Simulation summary

| crystal | symmetry | experiment | functional | result |
|---|---|---|---|---|
| Cs2(O2)Br | C2/m | - | HSE | sizes of the largest moments within atomic spheres (O) 0.31 μB |
| KTlAgCl6 | C2 | - | HSE | sizes of the largest moments within atomic spheres (Ag) 0.43 μB; sizes of the largest moments within atomic spheres (Cl) 0.12 μB |
| monoclinic CoCsF3 | C2/m | - | HSE | sizes of the largest moments within atomic spheres (Co) 2.65 μB |
| monoclinic WMnO4 | C2/c | WMnO4 (wolframite, monoclinic P2/c): ordered moment 4.5 μB (for Mn, 9 K, neutron diffraction) | HSE | sizes of the largest moments within atomic spheres (Mn) 4.14 μB |